Computed values

| crystal | symmetry | case | method | remark | result | experiment |
|---|---|---|---|---|---|---|
| La2CdCuSi2 | #187 | - | SCAN | - | volume per atom 23.2 Å³ per atom | - |
| Au2PtIn | #139 | - | PBEsol | - | volume per atom 17.2 Å³ per atom | - |
| CuNiZn2 | #123 | - | r²SCAN | without LO-TO splitting | highest phonon wavenumber at q = 0 (without LO–TO splitting) 247 cm-1 | - |
| PtPd5GeSi2 | Amm2 | - | HSE06 | - | volume per atom 14.5 Å³ per atom | - |
| VMo2Co9 | #164 | - | r²SCAN | - | volumetric mass density 9.741 g/cc; average nearest-neighbor distance 2.478 Å; a 4.992 Å; unit-cell edge length c 6.108 Å; mean interatomic distance between vanadium and its 12 nearest neighbouring atoms 2.484 Å; mean interatomic distance between molybdenum and its 12 nearest neighbouring atoms 2.501 Å | - |
| Rh3Zn2Sb | #164 | - | PBEsol | - | electron-phonon resistivity at 300 K 19.5 μΩ·cm | - |
| Cu2SiSe3 | Cmc21 | - | PET-OMAD-S (machine-learned potential) | - | volume per atom 20.3 Å³ per atom | - |
| NaAlSe2S | #8 | - | HSE06 | - | formation energy -0.72 eV atom⁻¹ | - |
| La3In2 | I4/mmm | - | r²SCAN | - | formation energy -0.48 eV atom⁻¹ | - |
| orthorhombic SnS | #62 | -1.2% biaxial strain in the (010) plane | PET-OMat-S (machine-learned potential) | - | volume per atom 25.2 Å³ per atom | unstrained SnS (Pnma): volume = 24.54 Å³/atom (diffraction) |
| CsKBr2 | #166 | - | HSE12 | - | lowest ω_opt(Γ) (< 0 if imaginary) 57.60 cm-1 | - |
| Rb2PdF3Cl | #38 | - | r²SCAN | without LO-TO splitting | highest phonon wavenumber at q = 0 (without LO–TO splitting) 507 cm-1 | - |
| HfMoSi4C6 | #25 | - | r²SCAN | - | formation energy -0.11 eV atom⁻¹ | - |
| LiMn2IO6 | R3 | - | r2SCAN+rVV10 | - | harmonic mean of the directional hole effective masses 1.474 m₀; largest on-site spin moment 4.048 μB | - |
| CrCuSi2Te6 | #146 | - | r²SCAN | doubtful: it includes the strain energy of another functional's geometry | CrSiTe3–CuSiTe3 mixing energy (R-3 endmembers as reference) 15.48 meV/atom | - |
| La2PtCu | #38 | - | LDA | - | mean density of states in a window of roughly ±0.2 eV centred on E_F 0.950 states/eV per atom; ⟨v_F⟩ 3.571 10⁵ m/s | - |
| ScAu4 | I4/m | +0.8% uniaxial strain along [110] | r²SCAN | - | mean density of states in a window of roughly ±0.2 eV centred on E_F 0.276 states/eV per atom; E_strain 0.318 meV/atom; longitudinal stress in uniaxial tension (+) or compression (−) 0.795 GPa | - |
| LiAlS2 | #194 | - | PET-OMat-S (machine-learned potential) | without LO-TO splitting | highest phonon wavenumber at q = 0 (without LO–TO splitting) 689 cm-1 | - |
| NiAs-type BaO | #194 | -1% biaxial strain in the (10-10) plane | PBEsol | without LO-TO splitting | highest phonon wavenumber at q = 0 (without LO–TO splitting) 435 cm-1 | unstrained BaO (Fm-3m): highest zone-centre phonon = 146 cm⁻¹ (infrared TO mode) |
| ScGa2AlN4 | #82 | - | PBEsol | - | volume per atom 11.8 Å³ per atom | - |
| Na4SrAs2 | R-3m | - | PBEsol | - | bulk modulus B_0 29 GPa | - |
| Ti2TaW3 | P3m1 | - | EAM (force field) | - | lowest ω_opt(Γ) (< 0 if imaginary) 111.0 cm-1 | - |
| MgCdSn2As4 | #82 | - | PET-OMat-S (machine-learned potential) | without LO-TO splitting | highest phonon wavenumber at q = 0 (without LO–TO splitting) 270 cm-1 | - |
| MgCd4S5 | #119 | - | r²SCAN | - | calculated bandgap 1.88 eV | - |